GGA-PBEsol run on orthorhombic LaMoN₃ [Cmcm] finished: formation energy per atom = -0.94 eV atom⁻¹
PET-OMat-S (machine-learned potential) run on rhombohedral ordered Cd₀.₅Hg₀.₂₅Zn₀.₂₅S [R3m] (remark: without LO-TO splitting) finished: top zone-centre optical mode = 303 cm⁻¹
HSE run on orthorhombic FeB [Cmcm], [100], [001] shear strain component = +6.75% (remark: doubtful: the cells may be in different spin or electronic states, so their differences needn't come from the stated change) finished: magnetic moment per atom = 1.39 μB/atom; vs experiment: unstrained FeB (Pnma): saturation moment per atom = 0.56 μB (extrapolated to 0 K)
GGA-PBEsol run on monoclinic Ca₃Pd₆Sn₂Pb [C2/m] finished: density of states within about 0.4 eV of the Fermi energy = 0.475 states/eV per atom, maximum phonon frequency at Γ (simulation cell) = 228.8 cm⁻¹, ΔE_mix vs. R3̄m CaPd₂Sn and R3̄m CaPd₂Pb = 9.160 meV per atom
GGA-PBEsol run on K2HgBrCl3 [Cm] finished: electron band mass = 0.42 m0
LDA run on cubic WO₂ [Fm3̄m], +0.5% (001) biaxial strain finished: mean atomic volume = 9.6 A^3/atom; vs experiment: unstrained WO2 (P21/c): volume = 11.09 Å³/atom (diffraction)
GGA-PBEsol run on orthorhombic Rh₃In₄ [Cmmm] finished: mean atomic volume = 18.1 A^3/atom
r²SCANh run on monoclinic ordered PbSe₀.₇₅S₀.₂₅ [Cm] finished: computed minimum direct band gap = 1.714 eV
MS1 run on CoSi [P21/c] finished: density of states within about 0.2 eV of the Fermi energy = 0.123 states/eV per atom
r²SCAN run on Nb2NiSi2 [Immm] finished: intrinsic resistivity at 300 K = 25.4 μΩ cm
GGA-PBEsol run on Sc4GeO8 [C2/m] finished: low-frequency dielectric constant = 15.6
revM11 run on In3Al3Sb2As4 [P3m1], at 2 GPa finished: computed minimum direct band gap = 5.121 eV
HSE run on hexagonal W₂N [P6₃/mmc], +4.5% (101̄0) biaxial strain finished: mean atomic volume = 12.5 A^3/atom
LDA run on rhombohedral ScAlO₃ [R3̄c] (remark: without LO-TO splitting) finished: top zone-centre optical mode = 777 cm⁻¹
GGA-PBEsol run on BaSrCdAs2 [Cmc21] (remark: without LO-TO splitting) finished: top zone-centre optical mode = 175 cm⁻¹
GGA-PBEsol run on monoclinic Zn₂HgSbI₃ [Pm] finished: mean atomic volume = 36.7 A^3/atom